{"formula": "Sr2SnO4", "sg": "Pbam", "case": "Ge substituting for Sn, 1 in 4", "xc": "r²SCAN", "a-axis lattice constant [Å]": 6.114, "b [Å]": 9.856, "c-axis lattice parameter [Å]": 3.467, "mean dopant–neighbour distance over the 6 closest atoms [Å]": 2.226, "volumetric strain based on volume per atom [%]": 0.733}
{"formula": "AlIrMo", "case": "(001) slab, approximately 11 Å in thickness, {10-10}-oriented with respect to the parent hexagonal axes", "xc": "GGA-PBEsol", "a-axis lattice constant [Å]": 4.575, "b [Å]": 5.094, "average nearest-neighbor distance [Å]": 2.446, "separation of the outermost nuclei along the surface normal [Å]": 10.18}
{"formula": "cesium bismuth bromide perovskite", "case": "iodine at the bromine position (next to 1 Bi), 1/18 substitution", "xc": "r²SCAN", "a-axis lattice constant [Å]": 8.063, "c-axis lattice parameter [Å]": 10.01, "mean dopant–nearest-neighbour distance [Å]": 2.948, "volumetric strain based on volume per atom [%]": 1.567}
{"formula": "MnFe6Pt2Ni", "sg": "P4mm", "case": "Cr substituting for Fe (next to 8 Fe and 4 Ni), 8.33% Cr", "xc": "GGA-PBEsol", "remark": "doubtful", "a-axis lattice constant [Å]": 2.581, "c-axis lattice parameter [Å]": 17.64, "mean dopant–neighbour distance over the 12 closest atoms [Å]": 2.499, "volumetric strain based on volume per atom [%]": -1.147}
{"formula": "Hf2ScYP4", "sg": "P2/m, #10", "xc": "r²SCAN", "a-axis lattice constant [Å]": 6.531, "b [Å]": 3.777, "c-axis lattice parameter [Å]": 6.590}
{"formula": "TiSn4S10", "sg": "P-3m1", "case": "Pb substituting for Sn (site 2 of 2), 1 in 16", "xc": "r2SCAN+D3(BJ)", "a-axis lattice constant [Å]": 3.626, "c-axis lattice parameter [Å]": 29.49, "mean dopant–neighbour distance over the 6 closest atoms [Å]": 2.631, "volumetric strain based on volume per atom [%]": 0.455}
{"formula": "Ta", "sg": "Pm-3n", "xc": "r²SCAN", "a-axis lattice constant [Å]": 5.293, "density ρ [g/cm³]": 16.21, "average nearest-neighbor distance [Å]": 2.725, "average distance from Ta to its 12 nearest neighbors [Å]": 3.026, "expt.": "a = 5.281 Å (A15 (beta-W type), 85 K, powder X-ray diffraction); Ta (cubic, Im-3m): density = 16.6 g/cm³"}
{"formula": "Al5CuPt2", "sg": "Cmmm, #65", "xc": "r²SCAN", "a-axis lattice constant [Å]": 5.547, "b [Å]": 14.88, "c-axis lattice parameter [Å]": 2.825, "density ρ [g/cm³]": 8.383, "average nearest-neighbor distance [Å]": 2.654, "average distance from Pt to its 12 nearest neighbors [Å]": 2.722}
{"formula": "hexagonal tungstic oxide", "sg": "P6/mmm, #191", "case": "manganese at the tungsten position, doped with 16.7% manganese", "xc": "r²SCAN", "a-axis lattice constant [Å]": 7.343, "c-axis lattice parameter [Å]": 3.782, "mean dopant–neighbour distance over the 6 closest atoms [Å]": 1.869, "volumetric strain based on volume per atom [%]": -1.770}
{"formula": "Ga3Cu4PtY2", "sg": "P-4m2, #115", "xc": "r²SCAN", "a-axis lattice constant [Å]": 4.010, "c-axis lattice parameter [Å]": 10.46}
{"formula": "SnLi2GeS4", "sg": "Cm, #8", "xc": "r²SCAN", "a-axis lattice constant [Å]": 8.333, "b [Å]": 9.195, "c-axis lattice parameter [Å]": 5.953}
{"formula": "Fe3Ir", "sg": "R-3m", "xc": "r²SCAN", "a-axis lattice constant [Å]": 8.215, "c-axis lattice parameter [Å]": 2.635}
{"formula": "GeCu2O4", "sg": "C2/c, #15", "case": "sulfur at the oxygen position, 1/16 substitution", "xc": "r²SCAN", "a-axis lattice constant [Å]": 7.942, "b [Å]": 7.935, "c-axis lattice parameter [Å]": 6.414, "mean dopant–neighbour distance over the 3 closest atoms [Å]": 2.181, "volumetric strain based on volume per atom [%]": 6.178}
{"formula": "Cu3TmBa2O6", "sg": "P4/mmm, #123", "xc": "GGA-PBEsol", "a-axis lattice constant [Å]": 3.809, "c-axis lattice parameter [Å]": 11.83, "density ρ [g/cm³]": 7.062, "average nearest-neighbor distance [Å]": 2.057, "closest atom–atom distance [Å]": 1.783, "expt.": "a = 3.849, c = 11.788 Å (tetragonal, oxygen-deficient)"}
{"formula": "AlZnPS", "sg": "R3m, #160", "case": "boron at the zinc position, 1/16 substitution", "xc": "r²SCAN", "a-axis lattice constant [Å]": 3.834, "c-axis lattice parameter [Å]": 18.64, "mean dopant–neighbour distance over the 4 closest atoms [Å]": 2.034, "volumetric strain based on volume per atom [%]": -1.312}
{"formula": "SrHOI", "sg": "P6_3mc, #186", "case": "tellurium at the iodine position, 1/8 substitution", "xc": "r²SCAN", "a-axis lattice constant [Å]": 4.257, "c-axis lattice parameter [Å]": 11.61, "mean dopant–neighbour distance over the 13 closest atoms [Å]": 3.533, "volumetric strain based on volume per atom [%]": -0.102}
{"formula": "Rh3Ti", "sg": "Pm-3m, #221", "xc": "r²SCAN", "a-axis lattice constant [Å]": 3.820, "expt.": "a = 3.815 Å (77.5 to 80 at% Rh, annealed 600 to 1630 C)"}
{"formula": "Ag2MgCa3", "sg": "P4/mmm, #123", "xc": "r²SCAN", "a-axis lattice constant [Å]": 3.684, "c-axis lattice parameter [Å]": 12.01}
{"formula": "CaPdRuGe2", "sg": "I-4m2", "xc": "r²SCAN", "a-axis lattice constant [Å]": 4.154, "c-axis lattice parameter [Å]": 10.52}
{"formula": "Sn4AuNi2", "sg": "R-3m, #166", "case": "arsenic at the gold position, 1/4 substitution", "xc": "r²SCAN", "a-axis lattice constant [Å]": 4.280, "c-axis lattice parameter [Å]": 26.32, "mean dopant–neighbour distance over the 8 closest atoms [Å]": 2.839, "volumetric strain based on volume per atom [%]": 0.957}
{"formula": "HgCu2SiS3Te", "sg": "Cm, #8", "case": "cadmium at the mercury position, 1/4 substitution", "xc": "r²SCAN", "a-axis lattice constant [Å]": 8.021, "b [Å]": 7.959, "c-axis lattice parameter [Å]": 6.560, "mean dopant–neighbour distance over the 4 closest atoms [Å]": 2.634, "volumetric strain based on volume per atom [%]": -0.223}
{"formula": "D88 pentatitanium trisilicide", "case": "silver at the silicon position, 1/12 substitution", "xc": "r²SCAN", "a-axis lattice constant [Å]": 7.470, "c-axis lattice parameter [Å]": 5.141, "mean dopant–neighbour distance over the 11 closest atoms [Å]": 2.770, "volumetric strain based on volume per atom [%]": 1.217}
{"formula": "Rb2NaZrOF5", "sg": "I4mm", "xc": "r²SCAN", "a-axis lattice constant [Å]": 6.123, "c-axis lattice parameter [Å]": 8.753, "density ρ [g/cm³]": 4.009, "average nearest-neighbor distance [Å]": 2.251, "closest atom–atom distance [Å]": 1.858}
{"formula": "MgZn5S4Se2", "sg": "P3m1", "case": "I substituting for Se (next to 3 Mg and 1 Zn), 1 in 6", "xc": "r²SCAN", "a-axis lattice constant [Å]": 3.929, "c-axis lattice parameter [Å]": 19.48, "mean dopant–neighbour distance over the 4 closest atoms [Å]": 2.844, "volumetric strain based on volume per atom [%]": 2.941}
{"formula": "Cd2MgSe3", "sg": "P1, #1", "case": "nitrogen at the selenium position (site 1 of 6), 1/12 substitution", "xc": "r²SCAN", "a-axis lattice constant [Å]": 4.178, "b [Å]": 7.312, "c-axis lattice parameter [Å]": 11.20, "mean dopant–neighbour distance over the 4 closest atoms [Å]": 2.108, "volumetric strain based on volume per atom [%]": -5.438}
{"formula": "WSeTe", "sg": "C2/m, #12", "xc": "r2SCAN+D3(BJ)", "a-axis lattice constant [Å]": 14.97, "b [Å]": 3.356, "c-axis lattice parameter [Å]": 6.235, "density ρ [g/cm³]": 9.100, "average nearest-neighbor distance [Å]": 2.612, "β (conventional cell) [deg]": 114.6}
{"formula": "SnWS4", "sg": "Cm, #8", "xc": "r2SCAN+rVV10", "a-axis lattice constant [Å]": 12.12, "b [Å]": 3.362, "c-axis lattice parameter [Å]": 6.253, "density ρ [g/cm³]": 5.701, "average nearest-neighbor distance [Å]": 2.442, "β (conventional cell) [deg]": 99.88}
{"formula": "W3Ag2", "sg": "C2/m", "xc": "GGA-PBEsol", "a-axis lattice constant [Å]": 13.76, "b [Å]": 4.370, "c-axis lattice parameter [Å]": 2.647, "density ρ [g/cm³]": 16.06, "average nearest-neighbor distance [Å]": 2.647, "β (conventional cell) [deg]": 94.32}
{"formula": "IrRbTe2", "sg": "R-3m, #166", "case": "ruthenium at the iridium position, 1/7 substitution", "xc": "r²SCAN", "a-axis lattice constant [Å]": 4.141, "c-axis lattice parameter [Å]": 23.88, "mean dopant–neighbour distance over the 6 closest atoms [Å]": 2.722, "volumetric strain based on volume per atom [%]": 0.089}
{"formula": "EuCa6", "sg": "R-3", "xc": "GGA-PBEsol", "a-axis lattice constant [Å]": 16.13, "c-axis lattice parameter [Å]": 3.714, "density ρ [g/cm³]": 2.335, "average nearest-neighbor distance [Å]": 3.714, "average distance from Eu to its 8 nearest neighbors [Å]": 3.724}
{"formula": "rock-salt tin monotelluride", "sg": "Fm-3m, #225", "case": "chromium at the tin position, 1/16 substitution", "xc": "r²SCAN", "a-axis lattice constant [Å]": 6.331, "mean dopant–neighbour distance over the 6 closest atoms [Å]": 3.008, "volumetric strain based on volume per atom [%]": -1.872}
{"formula": "Ti9GeTe17", "sg": "R3m", "xc": "r2SCAN+rVV10", "a-axis lattice constant [Å]": 11.33, "c-axis lattice parameter [Å]": 19.56}